[GGA-PBEsol] CsMn2P2 in I4/mmm, No. 139 (remark: doubtful: the run may have ended in a false, metastable or unconverged electronic or spin state): volume = 20.4 Å³ per atom; vs measured: volume = 23.87 Å³/atom (diffraction)
[LAK] B1 lanthanum nitride: volume = 19.2 Å³ per atom; vs measured: volume = 18.62 Å³/atom (diffraction)
[r²SCAN] Hf2TiVN4 in P4mm, No. 99, uniaxial strain ε = -1.2% along [100]: volume = 10.5 Å³ per atom
[GGA-PBE] GaBNSb in R3m, No. 160, at 12 GPa: volume = 14.3 Å³ per atom
[PET-OMat-S (machine-learned potential)] Mg4P2Se in P4/mmm, No. 123: volume = 21.8 Å³ per atom
[DFT-LDA] TiWO5 in Pmn21: volume = 12.8 Å³ per atom
[SevenNet-l3i5+D3(BJ) (machine-learned potential)] ordered Hf0.5Ti0.5O2 in P21/c, No. 14: volume = 11.5 Å³ per atom
[GGA-PBEsol] Sr2TaPbO6 in P4/mmm, at 5 GPa: volume = 14.5 Å³ per atom
[PET-OMat-S (machine-learned potential)] NaSb3O9 in P6/mmm, No. 191, +2% (0001) biaxial strain: volume = 15.3 Å³ per atom
[r2SCAN+D3(BJ)-ATM] rock-salt TiN in Fm-3m, +1% uniaxial strain along [001]: volume = 9.5 Å³ per atom; vs measured: unstrained TiN (Fm-3m): volume = 9.51 Å³/atom (diffraction)
[PET-MAD-S 1.6 (machine-learned potential)] chalcopyrite CuInS2 in I-42d: volume = 21.2 Å³ per atom; vs measured: volume = 21.22 Å³/atom (diffraction)
[rev-vdW-DF2] Pb3Si5 in P3m1, No. 156: volume = 26.6 Å³ per atom